Simulation summary

compound, symmetry, case, functional, remark, result, expt.
monoclinic Mg4ZnCdO6, C2, +2% uniaxial strain along [010], PBEsol, -, electron effective mass 0.27 electron masses, -
K3BrI2, Imm2, -, PET-OMAD-S (machine-learned potential), -, volume 56 Å³ per atom, -
tetragonal MoV2N, P4/nmm, -, r2SCAN, -, volume 12 Å³ per atom, -
orthorhombic Fe7Pt, Cmmm, -1% biaxial strain in the (010) plane, PBEsol, -, longest distance from Fe to its first shell of neighbours 3.007 Å; strain normal to the (010) plane 0.704 %, -
monoclinic Na3TaF8 (sodium octafluorotantalate), C2/c, -, GW (G0W0@PBE), -, theoretical smallest direct gap 9.251 eV, -
tetragonal Hf2CrNi, P4/mmm, -, vdW-DF-C09, -, density of states within about 0.2 eV of the Fermi level 0.977 states/eV per atom; mean Fermi velocity 3.213 10⁵ m/s; spin polarisation near the Fermi level -20.48 %; largest spin moment on one atom 1.226 μB, -
tetragonal NbCo6Mo, P4/mmm, -, r2SCAN, doubtful, volume 12 Å³ per atom, -
tetragonal CrN (chromium mononitride), I4/mmm, +2% biaxial strain in the (110) plane, PBEsol, -, volume 9 Å³ per atom, unstrained CrN (Fm-3m): volume 8.92 Å³/atom (diffraction)
Ge2ZrF8, C2/m, -, rev-vdW-DF2, -, theoretical smallest direct gap 4.537 eV, -
hexagonal NbSi2 (niobium disilicide), P6/mmm, -, r2SCAN, -, volume 15 Å³ per atom, NbSi2 (P6222): volume 14.60 Å³/atom (diffraction)
tetragonal MgAg2SnS4, P-42m, -, rSCAN, -, hole mass (harmonic mean over directions) 0.499 m_e, -
monoclinic Ta7VC4, Pm, -, HSEsol, -, theoretical band gap 0.0 eV, -
Cr4PtPdNi2, Cmmm, at 10 GPa, PET-OMat-S (machine-learned potential), -, shear modulus (Hill average) 117.3 GPa; Young's modulus (Hill average) 310.0 GPa; Poisson's ratio (Hill average) 0.321; longitudinal speed of sound in a polycrystal 6.363 km/s; transverse speed of sound in a polycrystal 3.265 km/s; elastic Debye temperature 477.9 K, -
La4Cu4O4SSe3, P4mm, -, HSE06, -, theoretical band gap 2.8 eV, -
paraelectric PbBi2Ta2O9, -, on the lattice of BaBi2Ta2O9, r2SCAN, -, median energy of the optical transitions 6.506 eV, -
Pd3S, Cmcm, -, r2SCAN, -, theoretical band gap 0.0 eV, -
coronene (C24H12), -, at 4 GPa, HSE06+D3, -, lattice constant a 9.498 Å; lattice constant b 4.466 Å; lattice constant c 14.63 Å; density 1.708 g/cm³; mean distance to the nearest neighbour 1.189 Å; shortest distance from C to its first shell of neighbours 1.075 Å, "C24H12 (P21/c): a = 10.049, c = 16.094 Å (on the paper's own axes)"
orthorhombic MgCdSn2O4, Cmmm, -, r2SCAN, -, formation energy -1.3 eV per atom, -
tetragonal AsGaO2S, P4mm, -, MS1, -, volume 14 Å³ per atom, -
InSe (indium monoselenide), -, "freestanding sheet, +1.6% uniaxial strain along a shortest lattice vector", r2SCAN, -, ionization energy 6.2 eV, -
BaScB2O6, R-3, -1% uniaxial strain along [1-100], r2SCAN, -, lattice constant a 5.161 Å; lattice constant c 16.90 Å; density 3.806 g/cm³; mean distance to the nearest neighbour 1.588 Å; shortest distance from Ba to its first shell of neighbours 2.910 Å; longest distance from Ba to its first shell of neighbours 3.387 Å, -
Co2Cu2Al3, I4mm, -, r2SCAN, -, magnetic moment 0.2 μB per atom, -
tetragonal ZrMn2Cd3, P4/mmm, -, PBEsol, -, magnetic moment 0.0 μB per atom, -
monoclinic SnSi7C2, Cm, -0.8% biaxial strain in the (001) plane, r2SCAN, -, lattice constant a 11.89 Å; lattice constant b 3.595 Å; lattice constant c 8.906 Å; density 3.359 g/cm³; mean distance to the nearest neighbour 2.111 Å; shortest distance from Si to its first shell of neighbours 1.905 Å, -